Calculated properties

Calculations on AlBAs2 (P-6m2) with LDA yield a heat of formation of 0.24 eV per atom.

With MACE-MPA-0 (machine-learned potential), we obtain for Cu₃PTe₄ (I4̄2m, #121) a c44 of 18.81 GPa, an isotropic Poisson ratio (VRH) of 0.349, a longitudinal acoustic velocity (polycrystalline average) of 3.471 km s⁻¹, a polycrystalline transverse sound velocity of 1.670 km s⁻¹ and a θ_D^el of 188.1 K.

Experiment gives Cu2CoSiS4 (I-42m) at ambient pressure a volume of 17.87 Å³/atom (diffraction). Calculations on stannite Cu₂CoSiS₄ (at 10 GPa) with PBEsol yield a cell volume per atom of 15.5 Å^3/atom.

With PBEsol, we obtain for Cu₆SeO₅ (Cm, #8) a crystal density of 6.266 g/cm3, a ⟨d_NN⟩ of 1.868 Å, a cell parameter a of 6.206 Å, a unit cell dimension b of 2.868 Å, a length of lattice vector c of 16.10 Å and a conventional unit-cell parameter β of 92.47 degrees.